Calculated properties

With PBEsol, we obtain for Fe2Ru [No. 69] a near-Fermi-level density of states (DOS, window half-width ≈ 0.4 eV) of 1.080 states/eV per atom, a spin polarization near EF of 8.21 % and a largest on-site spin moment of 2.628 Bohr magnetons.
With PBE, we obtain for L12 Ni3Ge [No. 221] (remark: doubtful) a near-Fermi-level density of states (DOS, window half-width ≈ 0.4 eV) of 0.592 states/eV per atom.
With RPBE, we obtain for AgAl [No. 129] a near-Fermi-level density of states (DOS, window half-width ≈ 0.4 eV) of 0.247 states/eV per atom.
Calculations on Cd2ZnMgO4 [No. 51] (2:2 superlattice) with PBEsol yield a near-Fermi-level density of states (DOS, window half-width ≈ 0.4 eV) of 0.023 states/eV per atom.
With LDA, we obtain for Nb2ZrHfS8 [No. 10] a near-Fermi-level density of states (DOS, window half-width ≈ 0.4 eV) of 0.391 states/eV per atom.
Calculations on PtPdGeSi [No. 6] (1:1 superlattice) with vdW-DF-cx yield a near-Fermi-level density of states (DOS, window half-width ≈ 0.4 eV) of 0.265 states/eV per atom.
With PBEsol, we obtain for NiAs-type NiBi [P63/mmc] a near-Fermi-level density of states (DOS, window half-width ≈ 0.4 eV) of 0.635 states/eV per atom.
Calculations on TaZrCN [No. 123] with optB88-vdW yield a near-Fermi-level density of states (DOS, window half-width ≈ 0.4 eV) of 0.322 states/eV per atom.
Calculations on Cu2Ni2RhCo [No. 25] (2:2 superlattice) with PBEsol yield a near-Fermi-level density of states (DOS, window half-width ≈ 0.4 eV) of 1.230 states/eV per atom, a spin polarization near EF of -48.15 % and a largest on-site spin moment of 1.698 Bohr magnetons.
Calculations on PbSnCSi [No. 25] (3:3 superlattice) with PBEsol yield a near-Fermi-level density of states (DOS, window half-width ≈ 0.4 eV) of 0.222 states/eV per atom.
With PBE, we obtain for NbZrCN [No. 123] (1:1 superlattice) a near-Fermi-level density of states (DOS, window half-width ≈ 0.4 eV) of 0.375 states/eV per atom.
Calculations on WTaN2 [No. 156] with PBE yield a near-Fermi-level density of states (DOS, window half-width ≈ 0.4 eV) of 0.630 states/eV per atom.
With PBE, we obtain for PdCo [No. 166] (1:1 superlattice) a near-Fermi-level density of states (DOS, window half-width ≈ 0.4 eV) of 1.229 states/eV per atom, a spin polarization near EF of -73.21 %, a largest on-site spin moment of 1.919 Bohr magnetons, an isotropically averaged Drude plasma energy of 6.454 eV, a Drude plasma frequency for light polarized in the basal plane of 6.668 eV and an intraband plasma frequency ωp (E ∥ c) of 6.004 eV. In the lab, Co0.5Pd0.5 (alloy, Fm-3m) shows an ordered moment of 1.97 μB (for Co, magnetic diffuse neutron scattering).
Calculations on BiSb [No. 11] (4:4 superlattice) with PBE (remark: doubtful: differences from other cells or methods may come from unequal k-meshes, smearings or other settings) yield a near-Fermi-level density of states (DOS, window half-width ≈ 0.4 eV) of 0.209 states/eV per atom.
Calculations on MoTaZr [No. 65] (1:1 superlattice) with RPBE yield a near-Fermi-level density of states (DOS, window half-width ≈ 0.4 eV) of 1.150 states/eV per atom.
Calculations on TiYC4 [No. 47] with PBEsol yield a near-Fermi-level density of states (DOS, window half-width ≈ 0.4 eV) of 0.261 states/eV per atom.
Calculations on PdAg [No. 59] (2:2 superlattice) with PBE (remark: doubtful) yield a near-Fermi-level density of states (DOS, window half-width ≈ 0.4 eV) of 0.595 states/eV per atom.
With WC, we obtain for Ni2Pd2SeSTe2 [No. 156] (1:1 superlattice) a near-Fermi-level density of states (DOS, window half-width ≈ 0.4 eV) of 0.612 states/eV per atom.
With r2SCAN, we obtain for Ta [Im-3m] a near-Fermi-level density of states (DOS, window half-width ≈ 0.4 eV) of 1.239 states/eV per atom, an isotropically averaged Drude plasma energy of 8.815 eV and a ρ × λ (directional average) of 4.349 10⁻¹⁶ Ω m². In experiments on it, the plasma energy is 6.2 eV.
Calculations on AlGa3N2P2 [No. 8] with LDA yield a near-Fermi-level density of states (DOS, window half-width ≈ 0.4 eV) of 0.062 states/eV per atom.
Calculations on LuScPBi [No. 10] (1:1 superlattice) with revPBE yield a near-Fermi-level density of states (DOS, window half-width ≈ 0.4 eV) of 0.418 states/eV per atom.
With PBE, we obtain for CoRhRuTa [No. 47] a near-Fermi-level density of states (DOS, window half-width ≈ 0.4 eV) of 0.892 states/eV per atom.
With WC, we obtain for ZrVSiGe [Pmm2] a near-Fermi-level density of states (DOS, window half-width ≈ 0.4 eV) of 0.808 states/eV per atom.
With LAK, we obtain for LiMg [P-3m1] (2 + 2 superlattice) a near-Fermi-level density of states (DOS, window half-width ≈ 0.4 eV) of 0.411 states/eV per atom.
Calculations on FeCoB2 [Pmn21] with LDA yield a near-Fermi-level density of states (DOS, window half-width ≈ 0.4 eV) of 0.713 states/eV per atom, a spin polarization near EF of -49.16 % and a largest on-site spin moment of 1.104 Bohr magnetons.
Calculations on WMoSrBaO6 [No. 123] (2:2 superlattice) with PBEsol yield a near-Fermi-level density of states (DOS, window half-width ≈ 0.4 eV) of 0.353 states/eV per atom.
Calculations on CoPdGeSi [No. 6] with r2SCAN yield a near-Fermi-level density of states (DOS, window half-width ≈ 0.4 eV) of 0.333 states/eV per atom.
Calculations on SnNiCu2 [No. 63] with LDA yield a near-Fermi-level density of states (DOS, window half-width ≈ 0.4 eV) of 0.423 states/eV per atom.
Calculations on NiFeB2 [No. 26] with PBEsol yield a near-Fermi-level density of states (DOS, window half-width ≈ 0.4 eV) of 0.404 states/eV per atom.
Calculations on PdPt3Si2Ge2 [No. 1] (2:2 superlattice) with PBEsol yield a near-Fermi-level density of states (DOS, window half-width ≈ 0.4 eV) of 0.282 states/eV per atom.
Calculations on YGe2 [No. 191] with PBEsol yield a near-Fermi-level density of states (DOS, window half-width ≈ 0.4 eV) of 0.457 states/eV per atom.
With PBE, we obtain for CoMnLa2SiGe [No. 25] (1:1 superlattice) (remark: doubtful: the average over energy may be far from the value at the Fermi level itself, and can even change the other way) a near-Fermi-level density of states (DOS, window half-width ≈ 0.4 eV) of 0.849 states/eV per atom and a spin polarization near EF of -22.61 %.